Calculated properties

We ran HSE06 on a (110)-oriented ordered Ba0.25Sr0.75S surface [P4/mmm] (15.2 Å thick film) and found that its calculated smallest direct gap is 3.266 eV. We ran HSE06 on a (11-20)-oriented ZrGe2O6 surface [P-31m] (9.8 Å thick film) and found that its calculated smallest direct gap is 5.420 eV. We ran HISS on a (010)-oriented FeSbSe surface [P2_1/c] (12.1 Å thick film) and found that its calculated smallest direct gap is 1.390 eV. When GaRaAs [P3m1] is calculated with HSE06, the calculated smallest direct gap is 0.914 eV and the hole mass (harmonic mean over directions) is 0.259 m_e. When BSe [R-3m] is calculated with HSE06+D3(BJ), the calculated smallest direct gap is 4.009 eV and the median energy of the optical transitions is 7.223 eV. When the (11-20) surface of Hg2Zn3Te5 [R3m] (6.6 Å film) is calculated with HSE06, the calculated smallest direct gap is 1.975 eV. We ran HSE06 on a (010)-oriented HgCdBeTe3 surface [Cm] (6.5 Å thick film) and found that its calculated smallest direct gap is 2.173 eV. In the lab, bulk Cd0.5Zn0.5Se (alloy, F-43m) shows a band gap of 2.1 eV (experimental value quoted from Adachi's 2009 compilation). When a (100)-oriented ordered Cd0.5Zn0.5Se surface [Pmn2_1] (8.2 Å thick film) is calculated with HSE06, the calculated smallest direct gap is 2.714 eV. We ran HSE06+D3 on a sheet of InBr3 [C2/m] (3 layers) and found that its calculated smallest direct gap is 4.043 eV. Measurements on bulk SiP (Cmc21) find a band gap of 1.71 eV. We ran HISS on a sheet of SiP [R-3m] (3 layers) and found that its calculated smallest direct gap is 3.045 eV. When a slab cut parallel to the (100) plane of BeCN2 (about 9 Å thick, orientation given in the ordered crystal's axes, with silicon in place of the outermost carbon) is calculated with HSE06, the calculated smallest direct gap is 1.296 eV. We ran PBEsol on a (100)-oriented BiMgRb surface [P4/nmm] (7.4 Å thick film) and found that its calculated smallest direct gap is 0.391 eV. In experiments on bulk SiO2 (P42/mnm), the optical gap is 8.75 eV (single crystal, 290 K, optical absorption threshold). We ran r²SCAN on a (001)-oriented alpha-cristobalite SiO2 surface (10.6 Å thick film) and found that its calculated smallest direct gap is 4.403 eV. Experiment gives bulk SnCdO3 (Pnma) a band gap of 3.0 eV (powder). We ran HSE06 on a (010)-oriented SnCdO3 surface [P2_1/m] (8.1 Å thick film) and found that its calculated smallest direct gap is 2.281 eV. We ran PBEsol on Zn3Mg2S4Se [Imm2] and found that its calculated smallest direct gap is 2.155 eV. We ran HSE06 on Mg2Cd3SeTe4 [R3m] and found that its calculated smallest direct gap is 1.489 eV. When In2Al2AsSb3 [P1] is calculated with HSE12s, the calculated smallest direct gap is 0.808 eV and the hole mass (harmonic mean over directions) is 0.146 m_e. When a (110)-oriented Ga2Cs2As2O surface [C2/m] (3.8 Å thick film) is calculated with HISS+SOC, the calculated smallest direct gap is 2.276 eV. When the (100) surface of ZrSnS4 [P21] (6.2 Å film) is calculated with HSE06, the calculated smallest direct gap is 2.589 eV. When a (11-20)-oriented ordered InP0.75As0.25 surface [R3m] (10.5 Å thick film) is calculated with HSE12, the calculated smallest direct gap is 1.881 eV. When a (100)-oriented InSc2Y3N6 surface [C2/m] (15.0 Å thick film) is calculated with HSE12, the calculated smallest direct gap is 1.538 eV. We ran HSE06 on a (010)-oriented Hf3BSe3 surface [P2_1/m] (3.6 Å thick film) and found that its calculated smallest direct gap is 0.151 eV. We ran HSE06 on a (100)-oriented Nb2SnBaO8 surface [C2/m] (9.0 Å thick film) and found that its calculated smallest direct gap is 3.026 eV. When a sheet of Pd3V2S8 [P-3m1] (1 layer) is calculated with HSE06+D3, the calculated smallest direct gap is 2.793 eV. We ran HSE06+D3(BJ) on Sb3AsS6 [P21/m] and found that its calculated smallest direct gap is 0.937 eV. When a slab cut parallel to the (010) plane of Mg2BN2Br (about 10 Å thick, with phosphorus in place of the outermost boron) is calculated with HISS, the calculated smallest direct gap is 3.345 eV. When BiBaK [P6_3/mmc] is calculated with r2SCAN+SOC, the calculated smallest direct gap is 0.228 eV. When a (001)-oriented KGeTe3 surface [P-1] (13.0 Å thick film) is calculated with HSEsol+SOC, the calculated smallest direct gap is 0.976 eV. We ran revTPSS on SiAsS [P-1] and found that its calculated smallest direct gap is 1.918 eV. When an ultrathin sheet of SrH2S2 [P-3m1] (4L) is calculated with r2SCAN+D4, the calculated smallest direct gap is 4.333 eV. When MgLiBN2 [I-4m2] is calculated with LDA, the calculated smallest direct gap is 3.298 eV. When a sheet of Sb4STe5 [Cm] (1 layer) is calculated with HSEsol, the calculated smallest direct gap is 1.179 eV.